Simulation summary

We ran PBEsol on Hg$_{2}$Cd$_{5}$S$_{6}$Se in Imm2, No. 44 (remark: without LO-TO splitting) and found that its top optical phonon is 282 cm⁻¹.

We ran PET-OMAD-S (machine-learned potential) on SnGe$_{6}$C in Cm, No. 8 and found that its energy of formation is 0.28 eV per atom.

When BeMg$_{3}$Se$_{4}$ (beryllium magnesium selenide) in R3m, No. 160 is calculated with LDA, the calculated band gap is 2.41 eV.

We ran OFR2 on In$_{5}$AgS$_{4}$Se$_{4}$ in P$\bar{4}$2m, No. 111 and found that its volume is 26.6 Å³ per atom.

We ran r2SCAN on chalcopyrite CuBS$_{2}$ and found that its static permittivity is 9.1.

We ran PBEsol on Ba$_{4}$Ga$_{3}$Si$_{5}$ (barium gallium silicide) in P3m1, No. 156 and found that its energy of formation is -0.49 eV per atom.

When Zr$_{2}$C (zirconium carbide) in P$\bar{3}$m1, No. 164 is calculated with LDA (remark: doubtful), the mean Fermi velocity is 2.812 10⁵ m/s.

We ran PET-OMAD-S (machine-learned potential) on Zr$_{2}$Hf$_{2}$CN$_{3}$ in Pmmm, No. 47 and found that its energy of formation is -1.75 eV per atom.

We ran HISS on LaZn$_{2}$HgSi (lanthanum zinc mercury silicide) in I4mm, No. 107 and found that its volume is 20.4 Å³ per atom.

We ran r²SCAN+D3(BJ) on BiAsSeTe$_{2}$ in P2/m, No. 10 and found that its mean electron mass is 0.11 electron masses.

We ran PET-MAD-S 1.6 (machine-learned potential) on ordered AuTe₀.₅Se₀.₅ in Cmc2₁ and found that its shear modulus (Hill average) is 7.09 GPa, its Young's modulus (Hill average) is 19.82 GPa, its highest zone-centre vibration of the computed cell is 172.9 cm⁻¹, its Poisson's ratio (Hill average) is 0.398, its longitudinal speed of sound in a polycrystal is 2.108 km/s and its transverse speed of sound in a polycrystal is 0.869 km/s.

We ran PBEsol+DMFT on RhNaCs<sub>2</sub>F<sub>6</sub> in Fm-3m, No. 225 (under biaxial strain of +4.5% in the (001) plane) and found that its largest lasting moment of a d shell in the paramagnet is 0.028 μB and its largest instantaneous moment of a d shell is 0.788 μB.

We ran PBE0-1/3+SOC on Sn$_{3}$Ti$_{2}$S$_{7}$Se$_{3}$ in P3m1, No. 156 and found that its calculated band gap is 1.88 eV.

We ran HSE06 on CuHg$_{2}$GaS$_{4}$ (copper mercury gallium sulfide) in I$\bar{4}$, No. 82 and found that its energy of formation is -0.46 eV per atom.

When As$_{2}$SSe$_{2}$ in R$\bar{3}$m, No. 166 (+1.5% biaxial strain parallel to (0001)) is calculated with LDA (remark: without LO-TO splitting), the top optical phonon is 256 cm⁻¹.

When YCo$_{2}$P$_{2}$ (yttrium cobalt phosphide) in I4/mmm, No. 139 (-1.6% biaxial strain parallel to (100)) is calculated with vdW-DF-cx, the density of states within about 0.2 eV of the Fermi level is 0.492 states/eV per atom, the spin polarisation near the Fermi level is -11.56 % and the largest spin moment on one atom is 0.618 μB.

We ran MS2 on SrCd$_{2}$Al$_{3}$ intermetallic in P6/mmm, No. 191 (remark: doubtful: it includes the strain energy of another functional's geometry) and found that its energy of formation is -0.12 eV per atom.

In the lab, unstrained Mg2PN3 (Cmc21) shows a volume of 10.87 Å³/atom (diffraction). We ran PET-OMat-S (machine-learned potential) on Mg$_{2}$PN$_{3}$ in Cmc2$_{1}$, No. 36 (-2% biaxial strain parallel to (100)) and found that its volume is 10.8 Å³ per atom.

We ran PBEsol on Zn4SSe2Te in P-4m2 and found that its elastic Debye temperature is 272.4 K.

We ran HSE06+BSE on Ge$_{3}$HfO$_{8}$ in C2/m, No. 12 and found that its refractive index at 589 nm with excitons is 2.059.

We ran LDA on In3GaAlN5 in R3m and found that its calculated band gap is 0.33 eV.

When ordered InP$_{0.5}$As$_{0.5}$ in P3m1, No. 156 (+1.2% biaxial strain parallel to (0001)) is calculated with r2SCAN, the lowest optical phonon at the zone centre (negative if imaginary) is 38.95 cm⁻¹.

When Sr$_{2}$ZnO$_{3}$ (strontium zinc oxide) in Immm, No. 71 is calculated with BEEF-vdW (remark: without LO-TO splitting), the top optical phonon is 501 cm⁻¹.

When InBa$_{2}$PO$_{6}$ in Fm$\bar{3}$m, No. 225 is calculated with HISS+SOC (remark: doubtful), the hole mass (harmonic mean over directions) is 1.492 m_e.